Simulation summary

We ran r2SCAN on a Ti substitutional (Ti$_\text{Si}$) in hexagonal diamond silicon (site fraction 1/36) and found that its calculated widest gap in the density of states around E$_F$ is 0.643 eV and its calculated gap between the highest occupied and lowest unoccupied levels is 0.643 eV. Measurements on undoped Si (4-layer polytype, P63/mmc) find a band gap of 1.2 eV (optical transmission).
We ran r2SCAN+SOC on RuRhPt$_2$Al$_4$(110) surface (P4mm) (4.3 Å slab) and found that its E$_{vac}$ − E$_F$ is 4.95 eV.
We ran r2SCAN on LaNiGe$_2$ (Cmcm) and found that its enthalpy of formation is -0.81 eV/atom.
When Zr$_3$Ir$_2$PdAl$_3$ (P$\bar{6}$2m) is calculated with r2SCAN, the lattice parameter a is 7.197 Å, the cell length c is 3.494 Å, the crystallographic density D$_x$ is 8.958 g/cc, the avg. NN distance r$_{NN}$ is 2.669 Å and the mean separation ⟨d⟩ between iridium and its 9 closest neighbors is 2.763 Å.
When an atomically thin sheet of rhodium(III) bromide (RhBr$_3$) (C2/m) (2-layer) is calculated with HSE06+D3, the energy of cleavage is 0.18 J/m2.
We ran LDA on the (110) surface of Co4Ga3Ge (P4/mmm) (10.0 Å film) and found that its DOS near E$_F$ (about ±0.2 eV) is 0.674 states/eV per atom, its spin polarisation near the Fermi level is 0.02 % and its largest atomic spin magnetic moment is 0.017 μ_B.
When Ni$_3$Ge(100) surface (I4/mmm) (9.0 Å slab) is calculated with rev-vdW-DF2 (remark: doubtful: it includes the strain energy of another functional's geometry), the specific surface energy is 2.06 J/m2.
When Zn at the Au position (Zn$_\text{Au}$) in Pd$_2$NiAu (P4/mmm) (site fraction 1/8) is calculated with MACE-MPA-0 (machine-learned potential), the substitutional energy is -0.93 eV.
We ran r2SCAN on a sheet of Hf2PtSe4Te2 (remark: doubtful) and found that its ionisation energy is 5.03 eV.
We ran rMS-RPBEl on an Au substitutional (Au$_\text{In}$) in body-centered tetragonal indium (site fraction 1/32) (remark: doubtful: it includes the strain energy of another functional's geometry) and found that its substitutional energy is -0.03 eV.
We ran r2SCAN on Hf at the Nb position (Hf$_\text{Nb}$) in SrNbIr (P4/nmm) (site fraction 1/8) and found that its substitutional energy is -0.71 eV.
When Sr at the K position (Sr$_\text{K}$) in K$_3$NaFeCl$_6$ (R$\bar{3}$c) (site fraction 1/12) is calculated with r2SCAN, the net spin magnetic moment per cell is 15 μ_B and the largest atomic spin magnetic moment is 3.471 μ_B.
We ran M06-SX on PbCoO6At (P312) and found that its calculated gap between the highest occupied and lowest unoccupied levels is 1.525 eV.
When a neutral Nb vacancy (V$_\text{Nb}$) (site 2 of 4) in Nb$_{15}$In (Pm$\bar{3}$m) (32-atom host supercell) is calculated with HSE06, the DOS near E$_F$ (about ±0.4 eV) is 0.864 states/eV per atom.
We ran HSE06 on CaMgGa$_2$Al(100) surface (I$\bar{4}$m2) (10.6 Å slab) and found that its DOS near E$_F$ (about ±0.2 eV) is 0.312 states/eV per atom.
When 1T-platinum disulfide (P$\bar{3}$m1) is calculated with r2SCAN+rVV10, the calculated widest gap in the density of states around E$_F$ is 0.738 eV and the calculated gap between the highest occupied and lowest unoccupied levels is 0.738 eV. In experiments on PtS2 (P-3m1), the band gap is 0.95 eV (layer-type structure).